Formula & Space group & System & experiment & Theory & Result \\
\hline
rhombohedral Sb$_{4}$Sn$_{4}$Te$_{3}$ & R$\bar{3}$m, no. 166 & without spin polarization & - & r2SCAN+rVV10 & atomic volume 30.0 Å^3/atom \\
K3Au4Zn5 & P-3m1 & - & - & r2SCAN+rVV10 & atomic volume 25.2 Å^3/atom \\
hexagonal AgLi$_{2}$P & P6$_{3}$/mmc, no. 194 & - & - & HSE06 & density 4.07 g/cm^3; E$_{compound}$ − E$_{competing}$ phases -11 meV atom⁻¹ \\
orthorhombic CuScSi & Pnma, no. 62 & - & - & r2SCAN+rVV10 & average C$_{abs}$/V of a small sphere in water (λ = 700–1350 nm) 4.6 μm² per μm³; average C$_{abs}$/V of a small sphere in water (λ = 400–700 nm) 14.7 μm² per μm³ \\
SrLaH4 & P4/mmm & - & - & r2SCAN & electrical resistivity at 300 K 34.0 μΩ-cm \\
Sr2BeF6 & C2/c & temperature: 300 & - & Boltzmann equation in PET-MAD, on a structure that the potential relaxed and DFT didn't & Tr(κ$_{L}$)/3 at 300 K (BTE, ML interatomic potential) 1.99 W/m-K; highest principal lattice thermal conductivity at 300 K from the Peierls–Boltzmann equation with a machine-learned force field 2.35 W/m-K; smallest eigenvalue of κ$_{lat}$ (ML potential, phonon BTE, T = 300 K) 1.55 W/m-K; max/min LTC anisotropy at 300 K (MLIP-BTE) 1.51; κ$_{L}$,avg (300 K, isotopically pure, BTE, MLIP) 1.99 W/m-K; avg. phonon linewidth/frequency (300 K, BTE, ML potential) 3.6 % \\
trigonal Br$_{6}$LiSnY & P312, no. 149 & - & - & HSE06+D3 & heat of formation -1.58 eV atom⁻¹ \\
rhombohedral LuS$_{2}$Sc & R$\bar{3}$m, no. 166 & - & - & r2SCAN & atomic volume 18.5 Å^3/atom \\
orthorhombic NbSi & Cmcm, no. 63 & - & - & r2SCAN & atomic volume 15.3 Å^3/atom \\
cubic BrIrSe & F$\bar{4}$3m, no. 216 & - & - & HSE06 & theoretical E$_{g}$ 1.95 eV \\
tetragonal CuFe$_{2}$GaTe$_{4}$ & I$\bar{4}$2m, no. 121 & - & - & r2SCAN+rVV10 & m$_{h}$* along the heaviest direction 3.12 mₑ; energy separation between the highest and second-highest valence bands at the VBM k-point 0.61 eV; minimum energy separation to the next conduction band for states near the CBM 0.75 eV; minimum splitting between the top two valence bands near the VBM 0.57 eV \\
NaAlSiO4 & I-4 & - & NaAlSiO4 (P32): volume 13.44 Å³/atom (300 K, diffraction) & r2SCAN & atomic volume 13.3 Å^3/atom \\
monoclinic BS$_{3}$Tl$_{3}$ & P2$_{1}$/m, no. 11 & - & - & r2SCAN+rVV10 & density 6.92 g/cm^3; E$_{compound}$ − E$_{competing}$ phases -13 meV atom⁻¹; cohesion energy 3.74 eV atom⁻¹ \\
tetragonal Be$_{2}$Br$_{2}$I$_{4}$Zn & P$\bar{4}$n2, no. 118 & - & - & r2SCAN+rVV10 & average effective mass of the heavier carrier 2.37 mₑ; average effective mass m* of the heavier charge carrier relative to that of the lighter one 5.28 \\
rhombohedral KLuS$_{2}$ & R$\bar{3}$m, no. 166 & - & - & HSE06+D3 & theoretical minimum direct band gap 4.15 eV; density 4.88 g/cm^3; E$_{compound}$ − E$_{competing}$ phases -208 meV atom⁻¹ \\
tetragonal BaRhSbSn$_{2}$ & I4mm, no. 107 & - & - & PBEsol & net magnetic moment μ 0.00 μB per atom \\